DFT results

O₆SnSr₂Ti [P4/mmm, no. 123]
functional: r2SCAN
density: 5.708 g cm⁻³
nearest-neighbor distance averaged over all atoms: 2.131 Å
unit cell dimension a: 3.999 Å
lattice parameter c: 7.965 Å
average Sr-site bond length (12 nearest neighbors): 2.824 Å

CuNi [P4/nmm, no. 129]
functional: PBEsol
Drude ħω_p (c-axis component): 5.011 eV
bulk resistivity × MFP, directional mean: 6.963 10⁻¹⁶ Ω m²
product of resistivity and electron mean free path in the ab plane: 6.214 10⁻¹⁶ Ω m²
ρλ figure of merit for c-axis transport: 9.175 10⁻¹⁶ Ω m²

antifluorite Li₂O
functional: rigid-ion Morse (force field)
frequency of the lowest Γ-point optical mode (negative values denote imaginary frequencies): 487.4 1/cm

tetrataenite (FeNi)
functional: LDA (VWN)
total magnetic moment per atom: 1.54 Bohr magnetons per atom
experimental value: Fe0.5Ni0.5 (alloy, Fm-3m): saturation moment per atom 1.69 μB (experimental value quoted from Swartzendruber et al.)